BaPbAsI (space group Pmm2, orthorhombic) | AM05 (remark: doubtful: it relaxed to a cell whose proportions differ from the given one's by over 8%) | calculated band gap E_g 0.2 eV
boron phosphide (space group P6_3/mmc, hexagonal), [1-100] axis strained uniaxially by +1% | rev-vdW-DF2 | a 3.232 Å | cell length c 7.103 Å | density 2.173 g/cm3 | mean nearest-neighbour (NN) spacing 1.857 Å | shortest center-to-vertex distance in the P coordination polyhedron 1.857 Å | longest P bond length in the first coordination shell 1.866 Å [experimental value: unstrained BP (F-43m): density = 2.9 g/cm³]
Sn2GeSi3N8 (space group Pm, monoclinic), under biaxial strain of +1.5% in the (001) plane | PBEsol (remark: doubtful) | directionally averaged hole effective mass (harmonic mean) 1.806 m0
Sr2InVO6 (space group Fm-3m, cubic), applied [110]–[001] shear of +2.25% | PBEsol (remark: doubtful) | conduction-band effective mass 2.08 m0
ordered Mg0.5Zn0.5Se (space group Pmn2_1, orthorhombic) | SevenNet-0+D3(BJ) (machine-learned potential) | volume per atom 24 Å^3/atom
SrFeO2 (space group P4/mmm, tetragonal), biaxially strained by +2.4% in the (001) plane, cell otherwise fixed | PBEsol | mean nearest-neighbour (NN) spacing 2.129 Å | shortest center-to-vertex distance in the O coordination polyhedron 1.965 Å | longest O bond length in the first coordination shell 1.965 Å
EuGeN2 (space group P3m1), +1.2% uniaxial strain along [1-100] | PBEsol | volume per atom 15 Å^3/atom
Mn2P2S3Se3 (space group Cm, monoclinic), biaxially strained by -1.5% in the (001) plane, cell otherwise fixed | LDA | maximum local spin moment 4.382 μ_B | strain energy E_s 4.043 meV atom⁻¹ | ⟨σ_∥⟩ (tension positive) -2.211 GPa [experimental value: unstrained MnPS1.5Se1.5 (alloy, layered rhombohedral, MnPSe3 type, R-3): ordered moment = 4.37 μB (for Mn, 15 K, neutron magnetic PDF)]
Sr4Fe2In2O9 (space group Fmmm, orthorhombic) | PBE+U | magnetic moment per atom 0.0 μ_B/atom
Rb3PtO2 (space group P4_2/mnm, tetragonal) | MACE-MPA-0 (machine-learned potential) | E_f -1.0 eV atom⁻¹
In4Te2SeS (space group P3m1, trigonal), biaxially strained by -3% in the (0001) plane, cell otherwise fixed | PBE+D3(BJ) | strain energy E_s 14.36 meV atom⁻¹ | ⟨σ_∥⟩ (tension positive) -2.587 GPa
ZrTa4C5 (space group C2/m, monoclinic) | LDA (remark: doubtful: it includes the strain energy of another functional's geometry) | E_f -0.8 eV atom⁻¹
Ga2NP (space group R3m, rhombohedral) | PET-OMAD-S (machine-learned potential) | volume per atom 15 Å^3/atom
zinc-blende cadmium telluride, [001] axis strained uniaxially by -0.5% | GW (G0W0@PBE) | calculated lowest direct bandgap 1.257 eV [experimental value: unstrained CdTe (cubic, F-43m): band gap = 1.44 eV (direct)]
LiFeP (space group P4/nmm, tetragonal), [001] axis strained uniaxially by -1.5% | r²SCAN | DOS near E_F (about ±0.2 eV) 0.473 states/eV per atom | strain energy E_s 0.939 meV atom⁻¹ | tension-positive uniaxial stress -1.612 GPa
ferrous chloride (space group C2/m, monoclinic), under biaxial strain of +3% in the (001) plane | PBEsol (remark: not the ground state) | maximum local spin moment 3.373 μ_B [experimental value: unstrained FeCl2 (rhombohedral, R-3m): ordered moment = 4.5 μB (for Fe, neutron diffraction)]
CrMnB8 (space group C2/m), +2.4% uniaxial strain along [100], other dimensions held | PBE | magnetic moment per atom 0.1 μ_B/atom
CsSr2AsCl2 (space group P-6m2, hexagonal) | GW (G0W0@PBE) | calculated lowest direct bandgap 1.078 eV
copper gallium oxide (space group P3m1, trigonal) | LDA (remark: without LO-TO splitting) | highest Γ-point phonon frequency 600 cm-1 [experimental value: CuGaO2 (rhombohedral delafossite, R-3m): highest zone-centre phonon = 729 cm⁻¹ (Raman spectroscopy)]
ordered Zn0.25Cd0.75Se (space group P-43m, cubic) | PBE+D3 | conduction-band effective mass 0.07 m0
BiVSe4 (space group P-6m2) | LDA (remark: doubtful: the cell isn't fully relaxed) | volume per atom 22 Å^3/atom
LiNiMnO4 (space group Imma, orthorhombic) | PBE+U | volume per atom 10 Å^3/atom
MnFePdNi5 (space group Amm2, orthorhombic) | MACE-MPA-0 (machine-learned potential) | G_VRH 92.34 GPa | VRH-averaged elastic modulus E 238.4 GPa
Sc2InAlO6 (space group R3, rhombohedral), at 4 GPa | PBEsol | volume per atom 11 Å^3/atom
pyrochlore indium germanate, at 6 GPa | PBEsol+D3(BJ) | conduction-band effective mass 0.20 m0
silica (space group P6_222, hexagonal), under biaxial strain of +3% in the (11-20) plane | LDA (remark: doubtful) | directionally averaged hole effective mass (harmonic mean) 2.351 m0
Pb2ZrNbO6 (space group P4/mmm, tetragonal) | TPSS | DOS near E_F (about ±0.2 eV) 0.333 states/eV per atom
silver bromide (space group Fm-3m, cubic), lattice parameters set to AgCl values | GW (G0W0@PBE) | calculated band gap E_g 1.7 eV [experimental value: unstrained AgBr (Fm-3m): band gap = 2.71 eV]
ScLaO3 (space group R32) | r²SCAN | calculated band gap E_g 4.3 eV [experimental value: ScLaO3 (Pnma): band gap = 6.0 eV (onset of optical conductivity)]
TaPt3S2Se6 (space group Pm, monoclinic), under biaxial strain of -1% in the (010) plane | PBE+D3(BJ) (remark: doubtful) | DOS near E_F (about ±0.4 eV) 0.264 states/eV per atom
BaSnSO6 (space group F-43m, cubic) | MACE-MPA-0 (machine-learned potential) | E_f -1.4 eV atom⁻¹
CeRuPO (space group P4/nmm, tetragonal), at 5 GPa | LDA | calculated band gap E_g 0.0 eV [experimental value: CeRuPO (ZrCuSiAs type, P4/nmm) at ambient pressure: band gap = 0 eV (a metal, no gap)]